Computed values

Nb2MoRu (space group P4/mmm) by DFT-r2SCAN -> direction-averaged ρλ 15.23 10⁻¹⁶ Ω m², ρ_0λ within the basal plane 15.07 10⁻¹⁶ Ω m², ρ_0 × λ (∥ c) 15.54 10⁻¹⁶ Ω m², Poisson's ratio (Voigt–Reuss–Hill average) 0.318, polycrystalline longitudinal sound velocity 6.143 km s⁻¹, polycrystalline shear wave velocity 3.173 km s⁻¹
RbTlO2 (space group R-3m) by DFT (LDA) -> computed minimum direct band gap 1.172 eV
VWC (space group Pmn21) by DFT-r2SCAN -> bulk modulus 303 GPa
WMoSi (space group F-43m), on the lattice of WRuSi by RPBE -> N(E) within ~0.2 eV of E_F 0.712 states/eV per atom, mean Fermi speed 5.151 10⁵ m/s
CaZnC2O6 (space group R-3) by PET-OMat-S (machine-learned potential) -> isotropic average of the lattice thermal conductivity tensor at 300 K 3.071 W m-1 K-1, lattice thermal conductivity perpendicular to the c axis at 300 K 3.216 W m-1 K-1, c-axis lattice thermal conductivity at 300 K 2.780 W m-1 K-1, κ_l,avg (300 K, no isotope scattering) 3.093 W m-1 K-1
Al2AsSb (space group P-4m2), at 2 GPa by PET-OMat-S (machine-learned potential) -> isotropic average of the lattice thermal conductivity tensor at 300 K 37.09 W m-1 K-1, lattice thermal conductivity perpendicular to the c axis at 300 K 39.01 W m-1 K-1, c-axis lattice thermal conductivity at 300 K 33.23 W m-1 K-1, κ_l,avg (300 K, no isotope scattering) 37.68 W m-1 K-1
InGaN2 (space group P3m1) by PET-MAD-S 1.6 (machine-learned potential) -> mean atomic volume 13.4 Å³ per atom
cubic Laves phase Au2Bi, at 2 GPa by DFT-PBEsol -> computed electronic band gap 0.00 eV [experimental value: Au2Bi (Fd-3m) at ambient pressure: band gap 0 eV (a metal, no gap)]